First-principles data

Compound & Symmetry & Method & Remark & Bulk elastic modulus [GPa] & measured \\
\hline
ScNiP & F-43m & WC & - & 142 & - \\
cubic PbTiO3 & Pm-3m & GGA-PBEsol & - & 193 & PbTiO3 (tetragonal perovskite, P4mm): bulk modulus 88 GPa (single crystal, Brillouin light scattering) \\
ordered Mg0.375Cd0.5Hg0.125S & Pm & MACE-MPA-0 (machine-learned potential) & - & 51 & - \\
TaW2Co2 & I4/mmm & EAM (force field) & - & 203 & - \\
cubic germanium selenide & - & r2SCAN+rVV10 & - & 66 & GeSe (Pnma): bulk modulus 37.9 GPa \\
SrAsFeMnO6 & R3 & PET-OMat-S (machine-learned potential) & not the ground state & 94 & - \\
ordered W0.25Mo0.75Te2 & Imm2 & rVV10 & - & 40 & - \\
Co5CuSn6 & P-3m1 & PET-OMat-S (machine-learned potential) & - & 100 & - \\
L12 AuCu3 & Pm-3m & PET-OMAD-S (machine-learned potential) & - & 151 & bulk modulus 152 GPa \\
SnCdSeTe & P4mm & LDA & - & 51 & - \\
CuAu-I ordered In0.5Ga0.5As & - & r²SCAN & - & 64 & - \\
SnGe2N4 & Imma & PET-OMAD-S (machine-learned potential) & - & 201 & - \\